DFT results

## CuSe (P4/nmm)
PBE+D3(BJ) results
heat of formation: -0.03 eV atom⁻¹
experimental value: CuSe (P63/mmc): formation enthalpy -39.5 kJ/mol (powder, 298.15 K, calorimetry)

## AuCuMg2Si2 (F222)
PBEsol results
heat of formation: -0.04 eV atom⁻¹

## Cr₂HfCN₂ (#139)
AM05 results
remark: not the ground state; doubtful: it includes the strain energy of another functional's geometry
heat of formation: -0.66 eV atom⁻¹

## ZrTiMo₂Si₄ (#25)
RPBE results
remark: doubtful: it includes the strain energy of another functional's geometry
heat of formation: -0.30 eV atom⁻¹

## Cd₄SnSeTe₄ (#99)
LDA results
remark: doubtful: it includes the strain energy of another functional's geometry
heat of formation: 0.08 eV atom⁻¹

## γ-bismuth tin oxide
MACE-MPA-0 (machine-learned potential) results
heat of formation: -1.66 eV atom⁻¹

## ZrTaPtZn (#99)
PBEsol results
heat of formation: -0.34 eV atom⁻¹

## Al2B3N4P (Imm2)
revTPSS results
remark: doubtful: it includes the strain energy of another functional's geometry
heat of formation: -0.75 eV atom⁻¹

## Zr2Nb2Si3Ge (Pm)
PBE results
heat of formation: -0.69 eV atom⁻¹

## CrIn₂O₄ (#227)
PBEsol results
remark: not the ground state
heat of formation: -1.43 eV atom⁻¹

## SrTi2ZrO6 (P4/mmm)
PBEsol results
heat of formation: -2.91 eV atom⁻¹

## LiZnF3 (Cmcm)
PBEsol results
remark: doubtful: it includes the strain energy of another functional's geometry
heat of formation: -2.48 eV atom⁻¹